Simulation summary

ZrMoC2 in R-3m
functional: r2SCAN meta-GGA
atomic volume: 11.6 Å3/atom

Sc3CrO6 in R-3
functional: r2SCAN meta-GGA
atomic volume: 11.3 Å3/atom

silver manganese fluoride (AgMnF4) in No. 14
functional: r2SCAN meta-GGA
atomic volume: 13.0 Å3/atom

YTi$_{7}$Nb$_{8}$C$_{16}$ in #2
functional: r2SCAN meta-GGA
atomic volume: 11.0 Å3/atom

Sr$_{2}$CuSn$_{6}$ in #38
functional: r2SCAN+rVV10
atomic volume: 27.9 Å3/atom

TbFe6Ga6 intermetallic in No. 71
functional: r2SCAN meta-GGA
atomic volume: 14.2 Å3/atom

Fe$_{48}$Sn$_{15}$Ge in #42
functional: r2SCAN meta-GGA
atomic volume: 14.0 Å3/atom

Cu2Ga2Te3Se in C2
functional: r2SCAN meta-GGA
atomic volume: 25.9 Å3/atom

CdAl$_{4}$As$_{4}$S in #8
functional: r2SCAN meta-GGA
atomic volume: 23.1 Å3/atom

Cu$_{2}$GaAlO$_{4}$ in #10
functional: r2SCAN meta-GGA
atomic volume: 10.4 Å3/atom

InVTe$_{2}$O$_{8}$ in #14
functional: r2SCAN+U+rVV10
atomic volume: 13.9 Å3/atom
experimental value: volume 14.09 Å³/atom (200 K, diffraction)

BaZnGe in P63/mmc
functional: r2SCAN meta-GGA
atomic volume: 27.6 Å3/atom
experimental value: volume 27.68 Å³/atom (diffraction)

Ba8Y3BiSb4O24 in Pm-3m
functional: r2SCAN+rVV10
atomic volume: 15.1 Å3/atom

Bi2ZnB2O7 in Pba2
functional: r2SCAN meta-GGA
atomic volume: 12.2 Å3/atom
experimental value: volume 12.13 Å³/atom (293 K, diffraction)

Mg2Ni3P in R-3m
functional: r2SCAN meta-GGA
atomic volume: 12.6 Å3/atom

Zn$_{3}$Te$_{2}$Se in #9
functional: r2SCAN meta-GGA
atomic volume: 26.5 Å3/atom